Simulation summary

As measured, SnSe (Fm-3m) has a volume of 27.27 Å³/atom (diffraction). At the r2SCAN level, rock-salt tin selenide (Fm-3m) shows an atomic volume of 27.2 Å^3/atom.

Measurements on In (I4/mmm) find a volume of 26.14 Å³/atom (diffraction). According to PBE+D3, hexagonal indium (P6/mmm) has an atomic volume of 26.7 Å^3/atom.

At the PBE+U level, V2ReOsO8 (P21/m) shows an atomic volume of 10.9 Å^3/atom.

At the SevenNet-l3i5 (machine-learned potential) level, Ba2TiSnSe6 (P4/mmm) shows an atomic volume of 28.8 Å^3/atom.

At the SevenNet-0 (machine-learned potential) level, Cd2AsBr (P3m1) shows an atomic volume of 33.0 Å^3/atom.

According to PBE, orthorhombic InCa2Ge (Fmmm) has an atomic volume of 26.0 Å^3/atom.

According to PW91, cubic FeCo3 (Pm-3m) has an atomic volume of 11.1 Å^3/atom.

According to PBE, monoclinic Zn2SnCuO4 (C2/m) has an atomic volume of 13.3 Å^3/atom.

At the PBEsol level, hexagonal Al3Ga3Pd4La2 (P6/mmm) (+2% (10-10) biaxial strain) shows an atomic volume of 18.5 Å^3/atom.

At the PET-MAD-S 1.6 (machine-learned potential) level, tetragonal BiPd2La2 (P4/mbm) shows an atomic volume of 25.6 Å^3/atom.

At the PET-MAD-S 1.6 (machine-learned potential) level, FeB-type titanium monosilicide (Pnma) shows an atomic volume of 14.8 Å^3/atom.

According to PET-OMAD-S (machine-learned potential), BaSrScNbO6 (P4/nmm) (-1.2% uniaxial strain along [110]) has an atomic volume of 13.4 Å^3/atom.

At the MACE-MPA-0 (machine-learned potential) level, rhombohedral lithium indium oxide (R-3m) shows an atomic volume of 11.3 Å^3/atom.

According to r2SCAN, GeSiO4 (F-43m) (at 5 GPa) has an atomic volume of 18.1 Å^3/atom.

According to LDA, hexagonal TiGeC2 (P63mc) has an atomic volume of 12.2 Å^3/atom.

At the SevenNet-l3i5 (machine-learned potential) level, orthorhombic Ni3CoSi4 (Pmc21) shows an atomic volume of 12.1 Å^3/atom.